r2SCAN+rVV10 gives Sn3Te4 (R-3m) a volume of 31.9 Å³ per atom.
DFT-r2SCAN gives AuKSe2 (P4/mbm) a volume of 27.9 Å³ per atom. Experimentally, it has a volume of 27.16 Å³/atom (diffraction).
rev-vdW-DF2 gives LiN2 (P63/mmc) a volume of 9.7 Å³ per atom.
DFT-r2SCAN predicts that PrSr2SbO6 (Fm-3m) has a volume of 15.5 Å³ per atom.
DFT-r2SCAN gives BaAgZn (P63/mmc) a volume of 28.9 Å³ per atom.
r2SCAN+U gives CrCuO4 (P-1) a volume of 12.5 Å³ per atom.
DFT-r2SCAN gives CaRhCu (Ima2) a volume of 18.5 Å³ per atom.
DFT-r2SCAN predicts that Ag6Zn7 (R-3m) has a volume of 15.4 Å³ per atom.
DFT-r2SCAN gives Sc4NiRh (I422) a volume of 19.5 Å³ per atom.
DFT-r2SCAN gives TiYB4 (Cmmm) a volume of 10.6 Å³ per atom.
DFT-HSE06 gives CsNaTiO3 (Cmcm) a volume of 15.9 Å³ per atom.
DFT-r2SCAN predicts that Fe5Pd4 (I4/mmm) has a volume of 13.6 Å³ per atom.